DFT results

triclinic CH7Ga3O (No. 2), (010) biaxial strain, ε = -3.6% by r2SCAN0 => calculated bandgap energy 4.56 eV
HgZnS2 (P63mc), on the lattice of HgZnSe2 by LDA (remark: doubtful: the gap is so narrow that the bands may be crossed or inverted) => calculated bandgap energy 0.10 eV
Sr2Pd4As3 (I-4m2), +1% biaxial strain in the (001) plane by GGA-PBEsol => calculated bandgap energy 0.00 eV
trigonal NaBa3Ta2O9 (No. 164) by GGA-PBEsol => calculated bandgap energy 0.00 eV
cubic Li3SbO4 (No. 218) by LDA => calculated bandgap energy 2.39 eV
triclinic C6H12P2O8 (No. 2) by rev-vdW-DF2 => calculated bandgap energy 1.88 eV
Au2Mo2O7 (P-1) by GGA-PBEsol => calculated bandgap energy 0.68 eV
Mg2YSbO6 (R3), on the lattice of Mg2YBiO6 by HSE => calculated bandgap energy 5.08 eV
orthorhombic CdSnBi2 (No. 59), keeping the HgSnBi2 lattice by HSE => calculated bandgap energy 0.00 eV
half-Heusler HoNiBi by HISS => calculated bandgap energy 0.00 eV
trigonal PdAg2CuIn2 (No. 156), keeping the NiAg2CuIn2 lattice by r²SCAN => calculated bandgap energy 0.00 eV
orthorhombic Ag2Zn5Al (No. 55), (010) biaxial strain, ε = +3% by vdW-DF2 => calculated bandgap energy 0.00 eV
Zn2PN3 (Cmc21), +1.2% uniaxial strain along [100] by DD-r2SCANH => calculated bandgap energy 4.63 eV [measured: unstrained Zn2PN3 (Cmc21): band gap = 4.2 eV (powder, N K-edge X-ray emission and absorption spectroscopy)]
triclinic TaV5Nb (No. 2) by HSE => calculated bandgap energy 0.00 eV
CaCl2-type SnO2 by HSE => calculated bandgap energy 2.90 eV [measured: SnO2 (phase not stated): band gap = 3.5 eV (before swift heavy ion irradiation)]
trigonal IrC6N6H3 (No. 162) by HSE => calculated bandgap energy 6.97 eV
hexagonal LaYNi4Ga2 (No. 187) by LDA => calculated bandgap energy 0.00 eV
CaPd2GeSi (P4/nmm) by HSE => calculated bandgap energy 0.00 eV
rhombohedral Mg2LaAu2Ga2 (No. 166), keeping the Mg2HfAu2Ga2 lattice by r²SCAN => calculated bandgap energy 0.00 eV
orthorhombic Ta3NbW2Co2 (No. 25), keeping the Ta3NbW2Ru2 lattice by HSE12s => calculated bandgap energy 0.00 eV
Sr4CaTe5 (R-3m) by HSE => calculated bandgap energy 2.43 eV
monoclinic LuTaSe4 (No. 13) by GGA-PBEsol => calculated bandgap energy 0.39 eV
Mg3Cu2In2 (R-3m) by HSE => calculated bandgap energy 0.00 eV
ZnSnO3 (Amm2) by evGW@r2SCAN => calculated bandgap energy 3.08 eV [measured: ZnSnO3 (R-3): band gap = 3.7 eV (powder, optical absorption)]
orthorhombic MoCo5 (No. 65), (100) biaxial strain, ε = +1.5% by BEEF-vdW => calculated bandgap energy 0.00 eV
tetragonal Hf3ZrO8 (No. 115), (110) in-plane biaxial strain of -3%, no out-of-plane cell relaxation by GW (G₀W₀@PBE) => calculated bandgap energy 5.79 eV
orthorhombic MgInH5 (No. 71) by HSE => calculated bandgap energy 2.11 eV
tetragonal Cs2GeCl5Br (No. 107), [001] axis strained uniaxially by +1.5% by HSE => calculated bandgap energy 3.31 eV
Na2ThAs2 (P-3m1) by HSE => calculated bandgap energy 1.78 eV
trigonal MgCd5Te6 (No. 156) by HSE => calculated bandgap energy 1.71 eV
tetragonal AgAlGeS4 (No. 82) by HSE => calculated bandgap energy 3.42 eV
orthorhombic ScAgHfS4 (No. 74), [010] axis strained uniaxially by -1% by GGA-PBEsol => calculated bandgap energy 0.50 eV